Compound	Space group	Functional	Remark	Result	experiment
MoCrS2Se2	P3m1	PBE+D3(BJ)	-	shear modulus (Hill average) 31.12 GPa; Young's modulus (Hill average) 78.31 GPa; elastic constant C11 192.9 GPa; elastic constant C12 49.03 GPa; elastic constant C13 22.08 GPa	-
W2MoSi6	C222	PET-OMat-S (machine-learned potential)	-	shear modulus (Hill average) 128.1 GPa; Young's modulus (Hill average) 318.7 GPa; Poisson's ratio (Hill average) 0.244; longitudinal speed of sound in a polycrystal 6.639 km/s; transverse speed of sound in a polycrystal 3.863 km/s; elastic Debye temperature 534.7 K	-
K2AlBZrO6	R3m	PBE	-	shear modulus (Hill average) 24.65 GPa; Young's modulus (Hill average) 64.90 GPa; highest zone-centre vibration of the computed cell 1091 cm⁻¹; Poisson's ratio (Hill average) 0.317	-
MgCdSn2Si4O12	C2	MACE-MPA-0 (machine-learned potential)	-	shear modulus (Hill average) 42.80 GPa; Young's modulus (Hill average) 111.6 GPa; highest zone-centre vibration of the computed cell 964.6 cm⁻¹; energy of mixing from CdSnSi2O6 and MgSnSi2O6 in the C2/c structure 4.299 meV/atom; Poisson's ratio (Hill average) 0.304; longitudinal speed of sound in a polycrystal 5.856 km/s	-
ordered Cd0.2Hg0.8Te	R3m	Stillinger-Weber (force field)	-	shear modulus (Hill average) 15.44 GPa; Young's modulus (Hill average) 41.30 GPa; elastic constant C11 65.03 GPa; elastic constant C12 32.19 GPa; elastic constant C13 29.92 GPa; elastic constant C33 67.20 GPa	Cd0.2Hg0.8Te (alloy, F-43m): Young's modulus 48.1 GPa (single crystal, (111) face, Bridgman-grown)
ordered Sc0.6Al0.4N	C2/m	MACE-MPA-0 (machine-learned potential)	-	shear modulus (Hill average) 138.0 GPa; Young's modulus (Hill average) 341.4 GPa	-
rock-salt sodium bromide	-	TPSS	-	shear modulus (Hill average) 11.24 GPa; Young's modulus (Hill average) 27.96 GPa; elastic constant C11 37.82 GPa; elastic constant C12 8.36 GPa; elastic constant C44 9.37 GPa; Poisson's ratio (Hill average) 0.244	shear modulus 11.57 GPa (rock salt, 295 K, Hill average of single-crystal constants, ultrasonic pulse), Young's modulus 28 GPa (cubic, 293 K, polycrystal average from single-crystal data), C11 38.7 GPa (rock-salt, single crystal, 293 K), C12 10.13 GPa (NaCl type, single crystal, 298 K, adiabatic), C44 10.7 GPa (4.2 K), Poisson's ratio 0.27 (single crystal, 300 K, isotropic average of handbook single-crystal elastic constants)
PdNiGe2	Pmn2_1	SevenNet-0 (machine-learned potential)	-	shear modulus (Hill average) 22.07 GPa; Young's modulus (Hill average) 62.34 GPa	-
TaNbFe4Al2	R-3m	PBE	-	shear modulus (Hill average) 134.3 GPa; Young's modulus (Hill average) 333.9 GPa; elastic constant C11 396.3 GPa; elastic constant C12 127.6 GPa; elastic constant C13 126.3 GPa	-
diamond-cubic Ge	Fd-3m	r2SCAN	-	shear modulus (Hill average) 55.31 GPa; Young's modulus (Hill average) 132.2 GPa; elastic constant C11 127.0 GPa; elastic constant C12 45.04 GPa; elastic constant C44 67.61 GPa; Poisson's ratio (Hill average) 0.195	shear modulus 54.5 GPa (isotropic aggregate from single-crystal elastic data), Young's modulus 133 GPa (single crystal, 298 K, whisker, along its axis), C11 124 GPa (diamond, 298 K, ultrasound), C12 48.3 GPa (single crystal, 300 K), C44 67 GPa (cubic, single crystal, 298 K, adiabatic), Poisson's ratio 0.28
GeBiSbTe4	R3m	LDA	-	shear modulus (Hill average) 28.84 GPa; Young's modulus (Hill average) 70.59 GPa; elastic constant C11 90.93 GPa; elastic constant C12 19.79 GPa; elastic constant C13 28.38 GPa	-
cesium tin(IV) iodide (Cs2SnI6)	Fm-3m	PBEsol	doubtful	shear modulus (Hill average) 3.57 GPa; Young's modulus (Hill average) 9.71 GPa; elastic constant C11 12.81 GPa; elastic constant C12 10.89 GPa; elastic constant C44 7.87 GPa; Poisson's ratio (Hill average) 0.360	-